Simulation summary

compound  space group  case  functional  remark  result  measured
Zn3S2Se  No. 119  ε_biax = -1% in the (001) plane  r2SCAN  -  cell volume per atom 20.4 Å³/atom  -
thallium nickelate  No. 161  -  r2SCAN  doubtful  cell volume per atom 10.7 Å³/atom  TlNiO3 (P21/c): volume = 10.66 Å³/atom (diffraction)
Hf5CN4  R-3m  +3% biaxial strain in the (0001) plane  PBE  -  a 3.321 Å; unit cell dimension c 38.64 Å; crystal density 12.96 g/cm3; mean nearest-neighbor separation 2.296 Å; min. Hf–1NN distance 2.288 Å; longest center-to-vertex distance in the Hf coordination polyhedron 2.356 Å  -
Zn7S6Se  No. 44  -1.5% biaxial (001) strain at constant perpendicular cell length  LDA  -  hole conductivity effective mass (directional harmonic mean) 0.410 mₑ; elastic strain energy 5.404 meV per atom; mean biaxial stress (tension positive) -3.150 GPa  -
ordered ZnGe0.5Si0.5N2  No. 7  -  PBEsol  -  electron band mass 0.26 mₑ  -
MoSSe  No. 187  P-6m2 site ordering, fraction of unlike pairs = 5%  PBE+D3(BJ)  -  total energy with respect to the P-6m2 configuration with 30% unlike-atom pairs -0.915 meV per atom  -
In3AlAs4  R3m  -1.5% biaxial strain in the (0001) plane  CHGNet 0.3.0+D3(BJ) (machine-learned potential)  -  cell volume per atom 26.3 Å³/atom  -
cubic SrTiO3  Pm-3m  +0.8% biaxial strain in the (001) plane  GW (G0W0 from PBE)  -  theoretical energy band gap 3.13 eV  unstrained SrTiO3 (Pm-3m): band gap = 3.2 eV (298 K)
TiNb2CN2  P3m1  -  PBEsol  -  cell volume per atom 10.3 Å³/atom  -
HfWO4  No. 65  ε_biax = -1.2% in the (001) plane  PBE  -  longest center-to-vertex distance in the W coordination polyhedron 2.066 Å; strain perpendicular to the (001) plane 1.431 %  -
Zn2MgO3  No. 5  -  PBE  -  electron band mass 0.23 mₑ  -
ZnBeS2  No. 156  -  MACE-MPA-0 (machine-learned potential)  -  elastic stiffness constant C44 32.15 GPa  -
Al4MoTi  No. 38  ε_biax = -1% in the (010) plane  optB88-vdW  -  theoretical energy band gap 0.00 eV  -
ferroferric oxide  No. 216  -  HSE03  -  maximum spin magnetic moment on a single atom 3.807 Bohr magnetons  Fe3O4 (Fd-3m): ordered moment = 3.7 μB (powder, for Fe, 298 K, B (octahedral) site, room temperature uncertain)
HfRu2N3  P-3m1  -  AM05  -  theoretical energy band gap 0.00 eV  -
wurtzite cadmium(II) oxide  No. 186  ε_biax = +2% in the (11-20) plane  PBE  -  cell volume per atom 17.1 Å³/atom  unstrained CdO (Fm-3m): volume = 12.95 Å³/atom (diffraction)